Simulation summary

## Ni₃AuCa₂Ge₄ (P4̄m2), Au_Ni (q = 0) defect (5-fold site), 30-atom cell, from the pure elements
r2SCAN results
E_f: 0.41 eV

## Ga₆InAs₄Sb₃ (P1), V_Sb (q = 0) defect (site 1 of 3), 28-atom cell, from the pure elements
PBEsol results
E_f: 2.35 eV

## K2TaSnO6 (Fm-3m)
PBEsol results
density of states N(E) averaged over approximately EF ± 0.4 eV: 0.501 states/eV per atom

## Ti₃Nb₂C₅(100) (C2/m), 8.9 Å film
HSE06 results
electron work function: 3.94 eV

## Ru₄Ba₄As₃P (I4mm)
BEEF-vdW results
remark: doubtful: it includes the strain energy of another functional's geometry
heat of formation: -0.69 eV per atom

## In₅Cu₂Au₂Ni₆ (P3m1), Co_Ni defect (site 2 of 6), 1 in 18
r2SCAN results
ΔE_sub: 0.56 eV

## AlPdTi(101̄0) (P6₃/mmc), 3.8 Å film
r2SCAN results
density of states N(E) averaged over approximately EF ± 0.2 eV: 1.216 states/eV per atom

## Pd₆FeCr (P4/mmm)
MACE-MPA-0 (machine-learned potential) results
Voigt–Reuss–Hill shear modulus: 75.54 GPa
VRH Young's modulus: 196.3 GPa
C11: 278.8 GPa
C12: 75.78 GPa
C13: 131.6 GPa
C33: 229.5 GPa

## NiCo₅ (P6̄2m)
PET-OMat-S (machine-learned potential) results
C44: 81.89 GPa
Poisson's ratio (Hill): 0.243
polycrystalline longitudinal sound velocity: 5.559 km/s
shear sound speed (polycrystalline): 3.238 km/s
θD from the mean sound velocity: 484.2 K

## GaS (gallium monosulfide) (R3̄m), Cd_Ga defect, 1 in 14
rMS-RPBEl results
computed maximum gap around the Fermi energy: 1.644 eV
computed HOMO-LUMO gap: 0.000 eV
experiment: GaS (3-layer polytype, R-3m): band gap = 2.55 eV (film, room-temperature photoluminescence)

## YWN2 (Pnma), (001) surface, 5.2 Å film
rev-vdW-DF2 results
remark: doubtful: it includes the strain energy of another functional's geometry
γ_surf: 2.83 J m-2

## GaIn₃La₃ (P1̄)
OFR2 results
density of states N(E) averaged over approximately EF ± 0.4 eV: 0.855 states/eV per atom

## RaAg2SnS4 (I222), (010) surface, 14.5 Å film
r2SCAN results
ionization energy: 5.44 eV

## L21 AlRu$_2$Nb, Bi-for-Al substitution, 1-in-8 replacement
LDA results
density of states N(E) averaged over approximately EF ± 0.4 eV: 0.503 states/eV per atom

## Nb2Pt3 (Immm), (001) surface, 14.2 Å film
r2SCAN results
electron work function: 5.26 eV

## Pd₄CaSr₂Sb₃ (P4̄m2), V_Pd (q = 0) defect (site 2 of 3), 30-atom cell
r2SCAN results
mean outward displacement of first-shell atoms from the defect site: -0.029 Å
maximum host-atom displacement: 0.066 Å